First-principles data

NbSe2 (space group P63/mmc) by r2SCAN+rVV10 → V/N 22.0 Å^3/atom [lab value: NbSe2 (P-6m2): volume 21.56 Å³/atom (diffraction)]
NaTmS2 (space group R-3m), (10-14) surface, ending in S over NaTm, from the bulk band edges by r²SCAN (remark: 4f levels left out) → ionisation energy 5.50 eV
NbCoIrZn (space group F-43m), (111) surface plane, Co termination above Nb by r²SCAN → E_vac − E_F 4.37 eV
EuRu2Ge2 (space group I4/mmm), (101) surface plane, a half layer of Eu termination above Ru by r²SCAN → E_vac − E_F 3.45 eV
wurtzite GaN (space group P63mc), substitutional lithium impurity at the gallium site paired with a substitutional silicon impurity at the gallium site by HSE (remark: shallow levels aren't counted) → highest stable charge state q_max 1 e, lowest charge at which the defect is stable -1 e
Ba4Sn3O10 (space group I4/mmm), substitutional potassium impurity at the barium site, site 4e at 0 0 0.3 by r2SCAN with HSE06 band edges (remark: further charges may be stable) → free-to-bound emission linewidth at 300 K (electron capture in charge state 0) 0.56 eV
K2GeSe3 (space group P-1), K vacancy, site 2i at 0.1 0.2 0.12, in the growth that favours it most by r2SCAN+rVV10 with HSE06 band edges (remark: further charges may be stable) → ΔH_f (E_F = E_VBM + E_g/2) 0.76 eV
Ca2Pt3O8 (space group R-3m), substitutional fluorine impurity at the oxygen site, site 18h at 0.15 0.85 0.24, in equilibrium with the phases into which the crystal would decompose by r2SCAN with HSE06 band edges → defect formation energy ΔH_D,q (q = +1, E_F = E_V) 0.81 eV, defect formation energy ΔH_D,q (q = 0, E_F = E_V) 2.27 eV, defect formation energy ΔH_D,q (q = -1, E_F = E_V) 4.36 eV
CdGeN2 (space group Pna21), substitutional carbon impurity at the nitrogen site, site 4a at 0.11 0.16 0.42 by r2SCAN with HSE06 band edges → PL FWHM (300 K, hole capture, initial charge -1) 0.37 eV
TaSe2 (space group P-3m1) by r2SCAN+rVV10 → layer exfoliation energy 24.2 meV/Å^2, exfoliation energy E_exf 85 meV atom⁻¹, monolayer DOS at E_F 0.57 per eV per atom, work function of the layer 4.78 eV, layer thickness between outermost atomic planes 3.26 Å
Al4TiO8 (space group C2/m), oxygen vacancy defect, site 4i at 0.36 0 0.54 by r2SCAN with HSE06 band edges (remark: further charges may be stable) → PL FWHM (300 K, hole capture, initial charge +1) 0.66 eV
NaCaBe2(BO3)2F (space group Cc), (010) surface plane, Be2O (out of Be2B2O2) termination above F, O, O, B2O (out of Be2B2O2) and O, from the bulk band edges by HSE → ionisation energy 7.94 eV